First-principles data

| crystal | symmetry | case | functional | remark | result | lab value |
|---|---|---|---|---|---|---|
| CaAgTeCl | R-3m | - | DFT-LDA | - | bulk modulus 58 GPa | - |
| Sr3Ca3SnS8 (strontium calcium tin sulfide) | R-3m | - | GGA-PBEsol | doubtful | ε(0) 11.1 | - |
| Cs2NaLiTeSe | I2_12_12_1 | - | optB88-vdW | - | computed VBM–CBM gap 2.07 eV | - |
| ScZn2SbO6 | R3 | - | r²SCAN+D3(BJ)-ATM | - | frequency of the lowest Γ-point optical mode (negative values denote imaginary frequencies) 104.6 cm^-1; average high-frequency dielectric constant 4.214; isotropically averaged refractive index n(λ → ∞) 2.053; birefringence (ne − no) -0.033 | - |
| Mg2La | Fd-3m | - | HSE | doubtful | electronic density of states near the Fermi level (within about 0.2 eV) 0.732 states/eV per atom | - |
| Mg-Ti-Rh-Al compound MgTiRhAl | F-43m | - | GGA-PBEsol | - | hole effective mass (harmonic mean over directions) 1.039 mₑ; modulus of rigidity (Hill average) 64.61 GPa; polycrystalline Young's modulus (Hill) 168.0 GPa; C11 182.1 GPa; C12 118.9 GPa | - |
| Sc-Ag-Zn-Al compound ScAgZnAl | F-43m | (001) biaxial strain, ε = +2% | r²SCAN | - | calculated density 5.944 g/cm^3; ⟨dNN⟩ 2.814 Å; d_min(Zn–first shell) 2.814 Å; distance from Zn to its farthest first-shell neighbor 2.814 Å; out-of-plane strain normal to (001) -2.600 % | - |
| MgLa2GeO6 | R-3 | at p = 10 GPa | HSE | - | frequency of the lowest Γ-point optical mode (negative values denote imaginary frequencies) 40.87 cm^-1 | - |
| KCuO (potassium copper oxide) | I4/mmm | (001) biaxial strain, ε = +3% | r²SCAN | - | ΔE vs. the undeformed cell 8.202 meV per atom; mean biaxial stress (tension positive) 2.085 GPa | - |
| Be2GeTiP4 | I-4 | - | HSE | - | formation energy from the elements -0.36 eV atom⁻¹ | - |
| KLuRuH6 (potassium lutetium ruthenium hydride) | F-43m | - | vdW-DF2 | - | volume per atom 11.1 A^3/atom | - |
| CaAgGa2Ge (calcium silver gallium germanide) | I4mm | - | r²SCAN-L | - | formation energy from the elements -0.33 eV atom⁻¹ | - |
| Ba-Y compound BaY | Pmmn | - | PET-OMAD-S (machine-learned potential) | - | formation energy from the elements 0.20 eV atom⁻¹ | - |
| Tl2H2TeSe | P-1 | - | HISS | - | computed VBM–CBM gap 1.16 eV | - |
| D1a MoNi4 | - | - | WC | - | electronic density of states near the Fermi level (within about 0.4 eV) 1.079 states/eV per atom | - |
| Cs2AcLaS3O | Pm | - | BLYP | doubtful | CBM effective mass 0.47 mₑ | - |
| L21 TiMn2Si | - | - | r²SCAN | doubtful | calculated density 6.478 g/cm^3; ⟨dNN⟩ 2.492 Å; lattice constant a 5.754 Å; mean distance between the titanium site and the 8 closest atoms 2.492 Å | - |
| Ta-Sn compound Ta2Sn | I4/mmm | - | r²SCAN | - | formation energy from the elements -0.03 eV atom⁻¹ | - |
| Sr3CuAg2As3 (strontium copper silver arsenide) | R32 | (10-10) biaxial strain, ε = -3% | r²SCAN | - | lattice constant c 12.71 Å; calculated density 6.073 g/cm^3; ⟨dNN⟩ 2.695 Å; d_min(As–first shell) 2.367 Å; distance from As to its farthest first-shell neighbor 2.603 Å; out-of-plane strain normal to (10-10) 1.584 % | - |
| Li3Te2 (lithium telluride) | P-3m1 | - | GGA-PBEsol | - | electronic density of states near the Fermi level (within about 0.2 eV) 0.538 states/eV per atom; unscreened plasma energy averaged over polarisation directions 3.668 eV; ωp (basal plane) 2.741 eV; intraband plasma energy for polarisation parallel to the c axis 5.034 eV; orientationally averaged ρλ figure of merit 18.01 10⁻¹⁶ Ω m²; resistivity–mean free path product in the basal plane 29.64 10⁻¹⁶ Ω m² | - |
| Mg2Sc2Ag3 | R-3m | on the lattice of Mg2Sc2Pt3 | r²SCAN | - | ab-plane electron-phonon resistivity at room temperature 28.92 uOhm cm; phonon-induced electrical resistivity in the c direction at room temperature 23.53 uOhm cm; e-ph coupling constant 0.284; mean free path of electrons at room temperature 7.814 nm | - |
| alpha-Al4SiC4 | - | uniaxial [1-100] strain of +3% | AM05 | - | volume per atom 11.4 A^3/atom | unstrained Al4SiC4 (P63mc): volume 11.20 Å³/atom (298 K, diffraction) |
| gallium nitride | R3m | (0001) biaxial strain, ε = +0.8% | r²SCAN | - | frequency of the lowest Γ-point optical mode (negative values denote imaginary frequencies) 90.71 cm^-1; average high-frequency dielectric constant 5.537; isotropically averaged refractive index n(λ → ∞) 2.353; birefringence (ne − no) -0.002 | unstrained GaN (P63mc): refractive index 2.5 (298 K); unstrained GaN (hexagonal, P63mc): electronic permittivity 5.35 (298 K) |
| KLiSeO4 | F-43m | - | HSE | - | computed lowest direct bandgap 5.839 eV | - |